Simulation summary

BaMgF4 in Cmc21 was studied in revTPSS, where its calculated max. energy gap near E_F equals 7.258 eV and its calculated energy of the lowest unoccupied state relative to the highest occupied state equals 7.258 eV. Experimentally, it has an optical gap of 9.5 eV (absorption onset from transmission and excitation spectra).

ordered Mg0.5Zn0.5O in P-42_1m was studied in SG4, where its calculated max. energy gap near E_F equals 1.750 eV and its calculated energy of the lowest unoccupied state relative to the highest occupied state equals 1.750 eV. Experimentally, Mg0.5Zn0.5O (alloy) has a band gap of 4.5 eV (film, metastable solid solution).

A Hf_{Sr} center in cubic perovskite SrTiO3 (1 in every 8 substituted) was studied in HSE06 (remark: doubtful: the moment doesn't fit the electron count, so bands are partly filled on this k-mesh), where its calculated max. energy gap near E_F equals 3.475 eV, its calculated energy of the lowest unoccupied state relative to the highest occupied state equals 0.000 eV, its total spin magnetic moment of the cell equals 0.523 μ_B and its largest atomic spin magnetic moment equals 0.083 μ_B. When undoped SrTiO3 (Pm-3m) is measured, the band gap is 3.2 eV (298 K).

Within TPSSh, a V_{Cs}^0 center in CsAsH2 in Cm (periodic cell with 48 atoms) (remark: doubtful: the k-mesh, or the interpolation on it, may be too coarse) is found to have a calculated max. energy gap near E_F of 2.324 eV.

Within HISS, MgIn2HfO6 in R3 is found to have a calculated max. energy gap near E_F of 5.130 eV and a calculated energy of the lowest unoccupied state relative to the highest occupied state of 5.130 eV.

Within PBEsol+D3(BJ), InGa3TeSe3 in P1 is found to have a calculated max. energy gap near E_F of 0.477 eV and a calculated energy of the lowest unoccupied state relative to the highest occupied state of 0.477 eV.

K4Cu2AsSb in Amm2 was studied in HSE06, where its calculated max. energy gap near E_F equals 1.718 eV and its calculated energy of the lowest unoccupied state relative to the highest occupied state equals 1.718 eV.

Within HSE06, a V_{Ga}^0 center in LiGaI4 in I-4 (periodic cell with 48 atoms) (remark: doubtful) is found to have a calculated max. energy gap near E_F of 1.269 eV.

A P_{Se} center (6-fold site) in Ca2Al2Se5 in P-3m1 (1 in every 20 substituted) was studied in MN15-L (remark: doubtful: the moment doesn't fit the electron count, so bands are partly filled on this k-mesh), where its calculated max. energy gap near E_F equals 1.197 eV and its calculated energy of the lowest unoccupied state relative to the highest occupied state equals 0.000 eV.

Within r2SCAN, Ga6AlAs7 in R3 is found to have a calculated max. energy gap near E_F of 1.196 eV and a calculated energy of the lowest unoccupied state relative to the highest occupied state of 1.196 eV.

Within HSE06, a neutral Cu-on-Ga antisite in Cu2GaAlO4 in Pmma (32-atom cell) (remark: doubtful: the run may have ended in a false, metastable or unconverged electronic or spin state) is found to have a calculated max. energy gap near E_F of 0.931 eV, a calculated energy of the lowest unoccupied state relative to the highest occupied state of 0.000 eV, a total spin magnetic moment of the cell of 0.500 μ_B and a largest atomic spin magnetic moment of 0.421 μ_B. In the lab, undoped CuAl0.5Ga0.5O2 (alloy, R-3m) shows a band gap of 2.84 eV (optical absorption).

Within HSE06, a neutral Li vacancy in Cs2LiPO4 in Cmc21 (32-atom cell) is found to have a calculated max. energy gap near E_F of 5.829 eV, a calculated energy of the lowest unoccupied state relative to the highest occupied state of 0.123 eV, a total spin magnetic moment of the cell of 1 μ_B and a largest atomic spin magnetic moment of 0.304 μ_B.

Within PBEsol, Ge substituting for Bi (next to 2 S and 4 Te) in a sheet of Bi2Sb4S4Te5 (1 in 4) is found to have a calculated max. energy gap near E_F of 0.568 eV and a calculated energy of the lowest unoccupied state relative to the highest occupied state of 0.000 eV.

Within r²SCAN+D3(BJ), Fe substituting for Mn in MnCoO4 in C2/m (1 in 6) (remark: doubtful) is found to have a calculated max. energy gap near E_F of 0.472 eV and a calculated energy of the lowest unoccupied state relative to the highest occupied state of 0.000 eV.

Within vdW-DF-cx, wurtzite ZnSe is found to have a calculated max. energy gap near E_F of 1.176 eV and a calculated energy of the lowest unoccupied state relative to the highest occupied state of 1.176 eV. Measurements on it find a band gap of 2.8 eV (wurtzite, 0 K, direct).

A V_{Cd}^0 center (site 2 of 4) in ordered Cd0.5Zn0.5O in Cm (periodic cell with 32 atoms) was studied in BEEF-vdW (remark: doubtful: the moment doesn't fit the electron count, so bands are partly filled on this k-mesh), where its calculated max. energy gap near E_F equals 0.414 eV and its calculated energy of the lowest unoccupied state relative to the highest occupied state equals 0.000 eV.

A Se_{S} center (site 1 of 4) in ordered W0.5Mo0.5S2 in Cm (1 in every 24 substituted) was studied in LDA, where its calculated max. energy gap near E_F equals 0.895 eV and its calculated energy of the lowest unoccupied state relative to the highest occupied state equals 0.895 eV. In the lab, undoped W0.5Mo0.5S2 (alloy, P63/mmc) shows a band gap of 1.4 eV (photoluminescence at ambient conditions).

α-AgGaO2 in R-3m was studied in M05-2X, where its calculated max. energy gap near E_F equals 5.733 eV and its calculated energy of the lowest unoccupied state relative to the highest occupied state equals 5.733 eV. Experiment gives it a band gap of 2.38 eV (α, delafossite).

A V_{Br}^0 center in KNaHg2Br6 in R-3 (periodic cell with 40 atoms) was studied in HSE06, where its calculated max. energy gap near E_F equals 1.599 eV, its calculated energy of the lowest unoccupied state relative to the highest occupied state equals 1.028 eV, its total spin magnetic moment of the cell equals 1 μ_B and its largest atomic spin magnetic moment equals 0.407 μ_B.

A Ga_{Hg} center (site 2 of 2) in Hg2SiS4 in I-4 (1 in every 10 substituted) was studied in HSE06, where its calculated max. energy gap near E_F equals 2.188 eV and its calculated energy of the lowest unoccupied state relative to the highest occupied state equals 0.000 eV.

A Si_{Sb} center (site 4 of 6) in In2GaAl3Sb6 in Pm (1 in every 24 substituted) was studied in HSE06, where its calculated max. energy gap near E_F equals 1.028 eV and its calculated energy of the lowest unoccupied state relative to the highest occupied state equals 0.000 eV.

Within HSE06, Bi substituting for Ca (site 3 of 3) in Ca5ZnO6 in C2/m (1 in 20) is found to have a calculated max. energy gap near E_F of 3.793 eV and a calculated energy of the lowest unoccupied state relative to the highest occupied state of 0.000 eV.

Sb substituting for Zr in ZrS2 in P63mc (1 in 8) was studied in HSE06+D3(BJ) (remark: doubtful), where its calculated max. energy gap near E_F equals 0.508 eV, its total spin magnetic moment of the cell equals 0.500 μ_B and its largest atomic spin magnetic moment equals 0.091 μ_B. Experiment gives undoped ZrS2 (P-3m1) a band gap of 1.82 eV.

A H_{i}^0 center in SrRhO6At in P312 (periodic cell with 27 atoms) was studied in PBE0 (remark: doubtful), where its calculated max. energy gap near E_F equals 1.962 eV.

Within PBEsol, stannite Cu2CdGeSe4 in I-42m is found to have a calculated max. energy gap near E_F of 0.225 eV and a calculated energy of the lowest unoccupied state relative to the highest occupied state of 0.017 eV. As measured, Cu2CdGeSe4 (I-42m) has a band gap of 1.2 eV (tetragonal stannite, single crystal, 300 K, optical absorption).

Within r2SCAN, an In_{Sn} center in Zn2SnSe4 in I-42m (1 in every 5 substituted) is found to have a calculated max. energy gap near E_F of 1.470 eV and a calculated energy of the lowest unoccupied state relative to the highest occupied state of 0.000 eV.

A Te_{S} center in ordered BeS0.5Se0.5 in P-4m2 (1 in every 16 substituted) was studied in PBEsol, where its calculated max. energy gap near E_F equals 2.239 eV and its calculated energy of the lowest unoccupied state relative to the highest occupied state equals 2.239 eV.

Within PBE0, a Re_{Ge} center in scheelite ZrGeO4 (1 in every 8 substituted) is found to have a calculated max. energy gap near E_F of 2.674 eV, a calculated energy of the lowest unoccupied state relative to the highest occupied state of 2.500 eV, a total spin magnetic moment of the cell of 1 μ_B and a largest atomic spin magnetic moment of 0.527 μ_B.

A Hf_{Ca} center in CaGe2O5 in P-1 (1 in every 4 substituted) was studied in HSE06, where its calculated max. energy gap near E_F equals 3.001 eV and its calculated energy of the lowest unoccupied state relative to the highest occupied state equals 3.001 eV.

Li2O in Pnma was studied in DD-r²SCANH, where its calculated max. energy gap near E_F equals 9.443 eV and its calculated energy of the lowest unoccupied state relative to the highest occupied state equals 9.443 eV. As measured, Li2O (Fm-3m) has a band gap of 8.0 eV.

TlSnCl3 in R3c was studied in PBEsol, where its calculated max. energy gap near E_F equals 2.683 eV and its calculated energy of the lowest unoccupied state relative to the highest occupied state equals 2.683 eV.

Within HSE06, Ga5Al3P3As5 in P3m1 is found to have a calculated max. energy gap near E_F of 1.720 eV and a calculated energy of the lowest unoccupied state relative to the highest occupied state of 1.720 eV.